Simulation summary

When Zn substituting for Ga (Zn_{Ga}) in tetragonal Ag2 Al1 Ga1 O4 (space group No. 82) (1 of 4 replaced) is calculated with LDA, the calculated widest gap near the Fermi level is 0.268 eV and the calculated gap between filled and empty levels is 0.000 eV. When rhombohedral As2 Ba1 Ni2 O8 (space group No. 148) is calculated with r2SCANh, the calculated widest gap near the Fermi level is 4.163 eV, the calculated gap between filled and empty levels is 4.163 eV and the largest spin moment on one atom is 1.735 μB. As measured, it has an ordered moment of 2 μB (for Ni, 4.2 K, neutron diffraction). We ran vdW-DF2 on Pt3NiAl4 (space group P4/mmm) and found that its density of states within about 0.4 eV of the Fermi level is 0.373 states/eV per atom. We ran r2SCAN on Ru substituting for Ta (Ru_{Ta}) (site 2 of 2) in triclinic Bi4 O11 Ta2 (space group No. 2) (1 of 4 replaced) (remark: doubtful: two programs disagree under PBEsol) and found that its largest spin moment on one atom is 1.682 μB.